{"compound": "WZn2Ag intermetallic", "space_group": "P4/mmm", "method": "DFT (r2SCAN)", "resistivity times mean free path, ρλ (along c) [10⁻¹⁶ Ω m²]": 14.42}
{"compound": "ordered Sn0.375Si0.125Ge0.5", "space_group": "Cm", "system": "at a pressure of 0.5 GPa", "method": "hybrid DFT (HSE06)", "density of states within about 0.2 eV of the Fermi level [states/eV per atom]": 0.036}
{"compound": "ZrHfTiO", "space_group": "Immm", "method": "hybrid DFT (HSE06)", "theoretical band gap [eV]": 0.00}
{"compound": "B2Cl3I3", "space_group": "P-6", "system": "at 1 GPa", "method": "r²SCAN+D3(BJ)", "remark": "without LO-TO splitting", "highest zone-center phonon frequency [cm-1]": 924}
{"compound": "SrSeS", "space_group": "Cmcm", "method": "r²SCAN+D3(BJ)", "formation energy [eV/atom]": -1.56}
{"compound": "Al5BN6", "space_group": "P31m", "system": "+1% uniaxial strain along [0001]", "method": "DD-RSH-CAM", "theoretical band gap [eV]": 6.72}
{"compound": "TlPS2Se2", "space_group": "C2", "method": "PET-OMAD-S+D3(BJ) (machine-learned potential)", "remark": "without LO-TO splitting", "highest zone-center phonon frequency [cm-1]": 544}
{"compound": "TiTaHfRu3 intermetallic", "space_group": "P3m1", "method": "DFT (r2SCAN)", "phonon-limited resistivity at 300 K [μΩ cm]": 24.4}
{"compound": "ordered InAs0.75P0.25", "space_group": "Cm", "method": "TPSSh", "theoretical band gap [eV]": 0.50}
{"compound": "ZnCd2Se2Te", "space_group": "I-4m2", "method": "DFT-PBEsol", "highest zone-centre vibration of the computed cell [cm⁻¹]": 192.7}
{"compound": "lanthanum zinc silicide La2ZnSi", "space_group": "Fm-3m", "system": "same cell size and shape as La2AgSi", "method": "WC", "theoretical band gap [eV]": 0.00}
{"compound": "magnesium cobalt germanide MgCoGe", "space_group": "P4/nmm", "method": "DFT (r2SCAN)", "lattice constant a [Å]": 3.856, "lattice constant c [Å]": 6.114, "density [g/cm³]": 5.693, "mean distance to the nearest neighbour [Å]": 2.491, "shortest distance from Co to its first shell of neighbours [Å]": 2.367, "longest distance from Co to its first shell of neighbours [Å]": 2.367, "experimental value": "a = 3.896, c = 6.193 Å (X-ray diffraction)"}
{"compound": "Mg2LaBiO6", "space_group": "R-3", "method": "DFT-PBEsol", "elastic Debye temperature [K]": 457.4}
{"compound": "ZrSrSi2O7", "space_group": "C2", "method": "DFT-PBEsol", "bulk modulus [GPa]": 135}
{"compound": "Ta2TiCN2", "space_group": "P3m1", "method": "hybrid DFT (HSE06)", "net magnetic moment [μB/atom]": 0.05}
{"compound": "cesium sodium sulfide CsNaS", "space_group": "R-3m", "method": "mBEEF", "volume [Å³/atom]": 34.9, "experimental value": "CsNaS (P4/nmm): volume 30.43 Å³/atom (diffraction)"}
{"compound": "anti-Ruddlesden-Popper Ca4Sb2O", "method": "DFT (LDA)", "theoretical band gap [eV]": 0.87}
{"compound": "ordered Mg0.5Cd0.5O", "space_group": "C2/c", "method": "PBEsol+D3(BJ)", "mean electron effective mass [m_e]": 0.24}
{"compound": "AgCNS", "space_group": "R3m", "method": "DFT-PBEsol", "formation energy [eV/atom]": 0.26, "experimental value": "AgCNS (thiocyanate, C2/c): formation enthalpy 21 kcal/mol, or 0.228 eV/atom (298 K)"}
{"compound": "rubidium sodium phosphide Rb2NaP", "space_group": "P6_3/mmc", "system": "biaxially strained by -0.75% in the (0001) plane", "method": "rSCAN", "energy relative to the unstrained cell [meV/atom]": 0.547, "mean in-plane stress, positive in tension [GPa]": -0.274}
{"compound": "IrB2 (iridium diboride)", "space_group": "Pmmn", "method": "PET-OMAD-S (machine-learned potential)", "remark": "without LO-TO splitting", "highest zone-center phonon frequency [cm-1]": 783}
{"compound": "Ir3Li intermetallic", "space_group": "P4/mmm", "method": "SevenNet-l3i5 (machine-learned potential)", "elastic constant C44 [GPa]": 81.70, "Poisson's ratio (Hill average)": 0.364, "longitudinal speed of sound in a polycrystal [km/s]": 4.570, "transverse speed of sound in a polycrystal [km/s]": 2.115, "elastic Debye temperature [K]": 293.4}
{"compound": "potassium silver gold chloride K3AgAu2Cl6", "space_group": "C2/m", "method": "DFT-PBEsol", "volume [Å³/atom]": 37.3}
{"compound": "lanthanum thallium telluride La2TlTe", "space_group": "Cmcm", "method": "PET-MAD-S 1.6 (machine-learned potential)", "formation energy [eV/atom]": -1.22}
{"compound": "YAgS2", "space_group": "P212121", "method": "DFT (r2SCAN)", "formation energy [eV/atom]": -1.59}
{"compound": "D022 Ni3V", "method": "PET-OMAD-S (machine-learned potential)", "lowest optical phonon at the zone centre (negative if imaginary) [cm⁻¹]": 211.9}
{"compound": "cesium rubidium zinc antimonide CsRbZn2Sb2", "space_group": "P-3m1", "method": "DFT-PBEsol", "mean electron effective mass [m_e]": 0.05}
{"compound": "strontium calcium gold phosphide SrCaAu2P2", "space_group": "Imm2", "method": "hybrid DFT (HSE06)", "volume [Å³/atom]": 22.0}
{"compound": "L12 Co3Ta", "system": "+2.4% biaxial strain in (111), no Poisson relaxation", "method": "EAM (force field)", "lowest optical phonon at the zone centre (negative if imaginary) [cm⁻¹]": 142.6}
{"compound": "CdSbO2F", "space_group": "P2_1/m", "system": "biaxially strained by +0.5% in the (100) plane", "method": "RS-DDH", "theoretical band gap [eV]": 3.90}
{"compound": "Tl2AsF5", "space_group": "I4mm", "method": "DD-PBE0", "theoretical smallest direct gap [eV]": 6.497}
{"compound": "beryllium zinc sulfide BeZn4S5", "space_group": "I-4m2", "system": "biaxially strained by +1.2% in the (001) plane", "method": "PET-OMAD-S+D3(BJ) (machine-learned potential)", "remark": "without LO-TO splitting", "highest zone-center phonon frequency [cm-1]": 565}